First-principles data

DFT (r2SCAN) gives Mg$_{2}$Cd$_{3}$AgCu$_{2}$ [C222] (remark: doubtful: the cell and its end members may not have kept one structure) an enthalpy of mixing ΔH$_{mix}$ from the I4/mmm end members MgAg$_{2}$Cu and MgCd$_{2}$Cu of -13.56 meV/atom.
DFT (r2SCAN) predicts that NbMoCr$_{4}$ [F$\bar{4}$3m] has an average DOS within approximately ±0.4 eV of the Fermi level of 1.204 states/eV per atom.
DFT-PBEsol gives a (100)-oriented surface of Ni$_{4}$Zn$_{3}$Ge [I4/mmm] (5.7 Å film) a surface energy per unit area of 1.63 J/m2.
BEEF-vdW predicts that ZrNi$_{2}$Cu [I4/mmm] has a calculated bandgap energy of 0.00 eV.
SG4 gives a (100)-oriented surface of Au$_{2}$Cu$_{2}$Sn [P4/mbm] (10.4 Å film) an E$_{vac}$ − E$_{F}$ of 4.54 eV.
DFT (r2SCAN) gives the (11-20) surface of SrCuAs [P-6m2] (8.3 Å film) a surface energy per unit area of 0.92 J/m2.
DFT (r2SCAN) predicts that a (110)-oriented surface of Nb$_{4}$W$_{3}$Mo$_{4}$ [C2/m] (13.3 Å film) has an E$_{vac}$ − E$_{F}$ of 4.26 eV.
hybrid DFT (HSE06) predicts that a neutral Pt-on-Rh antisite in RhPt5In2 [Pbam] (32-atom cell) has an average DOS within approximately ±0.4 eV of the Fermi level of 0.578 states/eV per atom.
DFT (r2SCAN) predicts that a substitutional In impurity at the Al site (In$_{\mathrm{Al}}$) (next to 8 Al and 4 Nb) in Ti$_{2}$NbAl$_{5}$ [I4/mmm] (1 in 25) has a substitutional energy of 0.91 eV.
DFT-PBEsol predicts that a substitutional Bi impurity at the Cu site (Bi$_{\mathrm{Cu}}$) in chalcopyrite CuBS$_{2}$ (1 in 8) (remark: doubtful: the moment doesn't fit the electron count, so bands are partly filled on this k-mesh) has a calculated largest gap near E$_{F}$ of 0.561 eV and a calculated HOMO-LUMO energy gap ΔE$_{HL}$ of 0.000 eV. When undoped CuBS2 (I-42d) is measured, the band gap is 3.61 eV (powder, UV-Vis diffuse reflectance).
DFT (r2SCAN) gives the (110) surface of AuAl8 [I4/mmm] (12.0 Å film) (remark: doubtful) an average DOS within approximately ±0.2 eV of the Fermi level of 0.361 states/eV per atom.
DFT (r2SCAN) predicts that a neutral In vacancy (site 5 of 7) in In7N2P2Sb3 [R3m] (42-atom cell, from the pure elements) has an E$_{f}$ of 1.28 eV.
hybrid DFT (HSE06) predicts that YAgAl [P$\bar{6}$m2] (remark: doubtful: it includes the strain energy of another functional's geometry) has a formation energy of -0.48 eV/atom.
DFT (r2SCAN) gives a substitutional Al impurity at the Ge site (Al$_{\mathrm{Ge}}$) in Zr$_{2}$TiGeO$_{8}$ [I$\bar{4}$] (1 in 4) a total spin magnetic moment of the cell of 1 μ_B and a largest atomic spin magnetic moment of 0.096 μ_B.
DFT-PBEsol predicts that Au$_{4}$Ag$_{2}$CdSn$_{2}$ [Cm] has an average DOS within approximately ±0.4 eV of the Fermi level of 0.306 states/eV per atom.
DFT-PBEsol predicts that chalcopyrite copper aluminium diselenide has a m$_{e}$* of 0.11 m_e.